DFT results

At the PBEsol level, the (001) surface of Ru4Ni3 in C2/m, #12 (film 7.6 angstroms in thickness) shows a surface energy of 2.9 J/m2. According to AM05, a neutral Fe vacancy in Fe2AlSi in Pm-3m (32-atom cell, from the pure elements) (remark: doubtful: it includes the strain energy of another functional's geometry) has a formation energy of 1.9 eV. According to HSE06, the (11-20) surface of Pb4SnS5 in R-3m, #166 (film 8.3 angstroms in thickness) has a theoretical band gap of 1.6 eV. Experiment gives bulk Pb0.8Sn0.2S (alloy, Pnma) a band gap of 1.22 eV (295 K, diffuse reflectance). At the r²SCAN level, a substitutional Ni impurity at the Fe site in Hf3Fe2Cu in P4/mmm, #123 (1 out of 8) (remark: doubtful) shows a net spin moment of the cell of 1.925 μB and a largest spin moment on one atom of 1.094 μB. At the r²SCAN level, UOs2Si2 in C2/m, #12 shows a density of states within about 0.4 eV of the Fermi level of 0.592 states/eV per atom and a largest spin moment on one atom of 2.111 μB. At the HSE06 level, Li10C19PO20 in Cm, #8 shows a theoretical widest gap near the Fermi level of 1.876 eV, a theoretical gap between filled and empty levels of 1.876 eV and a largest spin moment on one atom of 0.125 μB. At the EAM (force field) level, the (100) surface of Ta2Mo in C2/m, #12 (film 16.0 angstroms in thickness) shows a surface energy of 2.4 J/m2. According to TASK, the (100) surface of CaRuSn in P4/nmm, #129 (film 13.5 angstroms in thickness) has a density of states within about 0.2 eV of the Fermi level of 0.423 states/eV per atom. At the PBEsol+D3 level, Bi substituting for Si in monoclinic Cu2SiS3 in Cc (1 in 6) (remark: doubtful: it includes the strain energy of another functional's geometry) shows a substitution energy of 2.1 eV. At the r²SCAN+D3(BJ) level, a two-dimensional structure of In3SeF7 in P3m1, #156 (number of layers: 1) shows a theoretical smallest direct gap of 3.586 eV. According to HSE06, Cu5Hg2Al in Fmmm, #69 has a volume of 15 Å³/atom. At the PBEsol level, the (10-10) surface of yttrium selenide fluoride in P63/mmc, #194 (film 10.5 angstroms in thickness) shows an electron affinity of 4.4 eV. At the OFR2 level, a neutral N vacancy (next to 6 Zr) in Zr2VCN2 in P3m1 (24-atom cell) shows a spin polarisation near the Fermi level of -6.43 %, a net spin moment of the cell of 0.113 μB and a largest spin moment on one atom of 1.319 μB. At the r²SCAN level, the (100) surface of LaNbMnGe2 in I-4m2 (8.1 Å film) (remark: doubtful) shows a work function of 3.8 eV. At the PET-OMAD-S (machine-learned potential) level, CaN6 in Fddd shows a shear modulus (Hill average) of 21.44 GPa, a Young's modulus (Hill average) of 55.79 GPa, a Poisson's ratio (Hill average) of 0.301, a longitudinal speed of sound in a polycrystal of 5.760 km/s, a transverse speed of sound in a polycrystal of 3.071 km/s and an elastic Debye temperature of 434.9 K. At the LDA level, a two-dimensional structure of Zr2WTiTe8 in C2/m, #12 (number of layers: 1) (remark: doubtful: it includes the strain energy of another functional's geometry) shows a formation energy of -0.4 eV/atom.